PBE+U gives rhombohedral Na4Ni3MnO8 (sodium nickel manganese oxide) [R-3m] an energy of formation of -1.48 eV/atom.
r2SCAN meta-GGA predicts that Rh6Be2Al5 [R-3m] has a net moment of 0.00 μB/atom.
r2SCAN+rVV10 predicts that Ti2WO7 [P21/m] has a net moment of 0.00 μB/atom.
r2SCAN meta-GGA gives MnRh3C [Pm-3m] a density of 9.55 g/cm³, an energy above competing phases of 54 meV/atom, a cohesive energy of 5.56 eV/atom and a states at Fermi level of 0.40 per eV per atom.
Measurements on FeO (R-3m) find a volume of 10.05 Å³/atom (10 K, diffraction). r2SCAN meta-GGA gives monoclinic ferrous oxide [C2/c] a volume of 11.6 Å³/atom.
r2SCAN+U predicts that Co2Cr2O7 [C2/m] has a density of 4.49 g/cm³ and an energy above competing phases of 208 meV/atom.
HSE06 hybrid DFT gives orthorhombic TlBa2InS4 (thallium barium indium sulfide) [Ama2] a calculated band gap of 2.83 eV.
a learned potential, on a structure that the potential relaxed and DFT didn't predicts that triclinic C20Sb3O2F5 [P1] has a volume by a learned potential, on a structure that it relaxed and DFT didn't of 13.34 Å³ per atom, a formation energy by a learned potential, on a structure that it relaxed and DFT didn't of -0.673 eV per atom and an energy above rivals by a learned potential, on a structure that it relaxed and DFT didn't of 37 meV per atom.